DFT results

At the MACE-MPA-0+D3(BJ) (machine-learned potential) level, SiH₃Br (Cmc2₁) (at 2 GPa) (remark: without LO-TO splitting) shows a top optical phonon of 2208 cm-1.

According to PET-OMat-S (machine-learned potential), Al6BAs7 (R3m) (remark: without LO-TO splitting) has a top optical phonon of 612 cm-1.

At the SevenNet-l3i5 (machine-learned potential) level, fluorite-type PtAl₂ (remark: without LO-TO splitting) shows a top optical phonon of 237 cm-1.

According to DFT-r2SCAN, Ga₃Al₂N₂P₃ (I4̄m2) (remark: without LO-TO splitting) has a top optical phonon of 584 cm-1.

At the N12 level, NbCo₂Zn (Fm3̄m) (+2.4% biaxial strain in the (001) plane) (remark: without LO-TO splitting) shows a top optical phonon of 244 cm-1.

At the optB88-vdW level, Au₂WS₄ (I4̄2m) (remark: without LO-TO splitting) shows a top optical phonon of 417 cm-1.

According to PET-OMAD-S (machine-learned potential), AlAsO₄ (F4̄3m) (remark: without LO-TO splitting) has a top optical phonon of 1082 cm-1.

According to DFT-PBEsol, Y₂ScInN₄ (P4mm) (remark: without LO-TO splitting) has a top optical phonon of 606 cm-1.

According to DFT-r2SCAN, InAl₄PAs₄ (R3m) (+1% biaxial strain in the (0001) plane) (remark: without LO-TO splitting) has a top optical phonon of 435 cm-1.

At the DFT-PBEsol level, fergusonite LuNbO₄ (+2% biaxial strain in the (001) plane) (remark: without LO-TO splitting) shows a top optical phonon of 787 cm-1.

At the MACE-MPA-0 (machine-learned potential) level, CsRb₂Na₃As₂ (R3̄m) (remark: without LO-TO splitting) shows a top optical phonon of 265 cm-1.

At the DFT-r2SCAN level, Sr2Au3Pb (R-3m) (on the lattice of Sr2Au3Ge) (remark: without LO-TO splitting) shows a top optical phonon of 180 cm-1.

According to DFT-HSE06, BaZn₂Al₂ (P4/mmm) (remark: without LO-TO splitting) has a top optical phonon of 246 cm-1.

According to DFT-r2SCAN, MgLaNi2As2 (P-3m1) (remark: without LO-TO splitting) has a top optical phonon of 276 cm-1.

According to r2SCAN+D3(BJ), AsP (P3̄m1) (at 4 GPa) (remark: without LO-TO splitting) has a top optical phonon of 434 cm-1.

According to DFT-PBEsol, LiSrCuF₆ (P312) (+2.25% uniaxial strain along [1-100]) (remark: without LO-TO splitting) has a top optical phonon of 494 cm-1.

According to DFT-r2SCAN, Sr2AuO2Cl (R-3m) (on the lattice of Sr2AuO2Br) (remark: without LO-TO splitting) has a top optical phonon of 581 cm-1.

According to DFT-PBEsol, CsTaN₂ (I4̄2d) (remark: without LO-TO splitting) has a top optical phonon of 1079 cm-1.

According to HSE06+D3(BJ), SO3 (P21/c) (+0.75% biaxial strain in the (001) plane) (remark: without LO-TO splitting) has a top optical phonon of 1563 cm-1.

According to PET-OMat-S (machine-learned potential), Co₃In₂Ge (Cmmm) (remark: without LO-TO splitting) has a top optical phonon of 268 cm-1.

At the DFT-PBEsol level, corundum-type Ga₂O₃ (-3.6% biaxial strain in the (10-10) plane) (remark: without LO-TO splitting) shows a top optical phonon of 732 cm-1. As measured, Ga2O3 (corundum, R-3c) has a highest zone-centre phonon of 686.7 cm⁻¹ (film, Raman scattering).

According to r2SCAN+D3(BJ), Ga7AlS8 (P3m1) (-0.5% uniaxial strain along [11-20]) (remark: without LO-TO splitting) has a top optical phonon of 468 cm-1.

At the DFT-r2SCAN level, FrAu2CuSe2 (C2/m) (remark: without LO-TO splitting) shows a top optical phonon of 301 cm-1.

At the HSEsol level, TaRu₅Si₄ (P4/mmm) (remark: without LO-TO splitting) shows a top optical phonon of 478 cm-1.